{"compound": "Cr3Si", "space_group": "Fm-3m", "method": "optB86b-vdW", "remark": "without LO-TO splitting", "top optical phonon [cm-1]": 386}
{"compound": "Cs4Hg2AsSb", "space_group": "Amm2", "method": "PET-OMat-S (machine-learned potential)", "remark": "without LO-TO splitting", "top optical phonon [cm-1]": 151}
{"compound": "wurtzite InN", "space_group": "P63mc", "system": "+2.25% biaxial strain in the (0001) plane, other dimensions held", "method": "GFN1-xTB (tight binding)", "remark": "without LO-TO splitting", "top optical phonon [cm-1]": 411, "experiment": "InN (F-43m): highest zone-centre phonon 457 cm⁻¹ (film, Raman scattering)"}
{"compound": "Zr3Pd2Ni2Bi2As2", "space_group": "Pm", "method": "PET-OMat-S (machine-learned potential)", "remark": "without LO-TO splitting", "top optical phonon [cm-1]": 259}
{"compound": "PdCo2Sn4", "space_group": "C2/m", "method": "MACE-MPA-0 (machine-learned potential)", "remark": "without LO-TO splitting", "top optical phonon [cm-1]": 213}
{"compound": "LaP2", "space_group": "Fm-3m", "method": "AM05", "remark": "without LO-TO splitting", "top optical phonon [cm-1]": 205}
{"compound": "CrFe5In2", "space_group": "I4/mmm", "method": "PET-OMat-S (machine-learned potential)", "remark": "without LO-TO splitting", "top optical phonon [cm-1]": 252}
{"compound": "C9H10As2", "space_group": "P21", "method": "rVV10", "remark": "without LO-TO splitting", "top optical phonon [cm-1]": 3112}